B2 ZrCo [Pm-3m] was studied in DFT-r2SCAN, where its average volume per atom equals 16.5 Å³ per atom. In experiments on it, the volume is 16.29 Å³/atom (diffraction). Te5Zr [Cmcm, orthorhombic] was studied in optB86b-vdW, where its average volume per atom equals 33.5 Å³ per atom. AgCdGaS3 [Cm] was studied in DFT-r2SCAN, where its average volume per atom equals 22.8 Å³ per atom. AgZnGa [P3m1] was studied in DFT-r2SCAN, where its average volume per atom equals 16.2 Å³ per atom. Al2O5Sn [Cmcm, orthorhombic] was studied in r²SCANh, where its average volume per atom equals 10.8 Å³ per atom. Mn3GaC [Pm-3m] was studied in DFT-r2SCAN, where its average volume per atom equals 12.6 Å³ per atom. As measured, it has a volume of 11.83 Å³/atom (diffraction). Within DFT-HSE06, O8SiZr3 [I-42m, tetragonal] is found to have an average volume per atom of 10.6 Å³ per atom. Within r²SCAN+rVV10, GaLaSn [Cmcm, orthorhombic] is found to have an average volume per atom of 28.2 Å³ per atom. Within r²SCAN+U+rVV10, CuO4V [Imma, orthorhombic] is found to have an average volume per atom of 10.6 Å³ per atom. calcio-olivine (Ca2O4Si) was studied in DFT-r2SCAN, where its average volume per atom equals 13.7 Å³ per atom. Measurements on it find a volume of 13.72 Å³/atom (diffraction). IrOTi3 [Cmcm, orthorhombic] was studied in DFT-r2SCAN, where its average volume per atom equals 13.4 Å³ per atom. O6RbScSe2 [R-3m, rhombohedral] was studied in DFT-r2SCAN, where its average volume per atom equals 16.6 Å³ per atom. In the lab, O6RbScSe2 (P63mc) shows a volume of 16.57 Å³/atom (298 K, diffraction). OSc3Sn [P4/mbm, tetragonal] was studied in DFT-r2SCAN, where its average volume per atom equals 17.6 Å³ per atom. Within r²SCAN+rVV10, Ge2InSb [I-42d, tetragonal] is found to have an average volume per atom of 28.7 Å³ per atom. Within DFT-r2SCAN, Ca3Co2O6 [R-3c, rhombohedral] is found to have an average volume per atom of 11.1 Å³ per atom. SrZnO2 [Pnma] was studied in DFT-r2SCAN, where its average volume per atom equals 13.8 Å³ per atom. Experiment gives it a volume of 13.90 Å³/atom (diffraction).